Calculated properties

| Formula | Symmetry | Method | Remark | E_form [eV atom⁻¹] | measured |
|---|---|---|---|---|---|
| 3R beta-CuCNS | No. 160 | PBEsol+D3(BJ) | - | 0.2 | - |
| cubic RhTiAs | No. 216 | DFT-r2SCAN | - | -1.0 | - |
| kyawthuite (SbBiO4) | No. 15 | DFT-HSE06 | - | -1.3 | - |
| Mg3CdPd6Si2 | R3m | DFT-PBEsol | - | -0.7 | - |
| trigonal Zn2Pt2Ge | No. 164 | BLYP | doubtful: it relaxed to a cell whose proportions differ from the given one's by over 8% | -0.4 | - |
| rhombohedral SnHg4S4Te | No. 160 | AM05 | - | -0.2 | - |
| Li2InAlTe4 | I-4 | DFT-r2SCAN | - | -0.8 | - |
| monoclinic InAg3Sr2 | No. 8 | BLYP | doubtful: it includes the strain energy of another functional's geometry | -0.4 | - |
| K2LaRuO6 | Fm-3m | DFT-PBEsol | - | -1.8 | - |
| hexagonal NiBa | No. 194 | DFT-r2SCAN | - | 0.1 | - |
| cubic IrBaNaH6 | No. 216 | PBEsol+D3(BJ)-ATM | - | -0.6 | - |
| rhombohedral SrAsH | No. 160 | PBEsol+D3 | - | -0.9 | - |
| GeC | Ama2 | optPBE-vdW | - | 0.8 | - |
| SrMgAgSn2 | I-4m2 | WC | - | -0.5 | - |
| tetragonal Pd2VTaSi4 | No. 123 | DFT-PBEsol | - | -0.4 | - |
| monoclinic Nb2PbO6 | No. 12 | SOGGA | - | -2.4 | - |
| tetragonal NiRu2W | No. 139 | DFT-PBEsol | - | 0.0 | - |
| tetragonal AcCsF4 | No. 123 | SevenNet-l3i5 (machine-learned potential) | - | -3.8 | - |
| CaCoCu2O4 | P4/mmm | DFT-HSE06 | doubtful: the cells may be in different spin or electronic states, so their differences needn't come from the stated change | -1.3 | - |
| CsLaS2 | P63/mmc | DFT-PBEsol | - | -1.9 | - |
| monoclinic ScLa3Se4O4 | No. 5 | DFT-r2SCAN | - | -2.7 | - |
| rhombohedral Co3PtSi4 | No. 146 | DFT-PBEsol | - | -0.6 | - |
| Sb4Te4Se3S | P1 | PET-OMAD-S+D3(BJ) (machine-learned potential) | - | -0.1 | - |
| orthorhombic PtCo | No. 51 | DFT-r2SCAN | - | -0.1 | PtCo (P4/mmm): formation enthalpy -25 kJ/mol, or -0.13 eV/atom (thermochemical compilation) |
| cubic Pb5Sn3Rh4 | No. 215 | LAK | - | -0.1 | - |
| In6P4SbAs | Cm | PET-MAD-S 1.6+D3(BJ) (machine-learned potential) | - | -0.3 | - |
| orthorhombic NiMg2O3 | No. 71 | r2SCAN+rVV10 | - | -2.4 | - |
| trigonal Hf2S2SeTe | No. 156 | DFT-HSE06 | doubtful: it includes the strain energy of another functional's geometry | -1.5 | - |
| trigonal Ga2ZnCu2Mg | No. 164 | DFT (LDA) | - | -0.1 | - |
| LiAgGa2Te4 | I-42m | BEEF-vdW | - | -0.4 | - |
| tetragonal Au5Ta | No. 123 | WC | - | -0.1 | - |
| rhombohedral Nb4Se7S | No. 160 | rVV10 | - | -0.8 | - |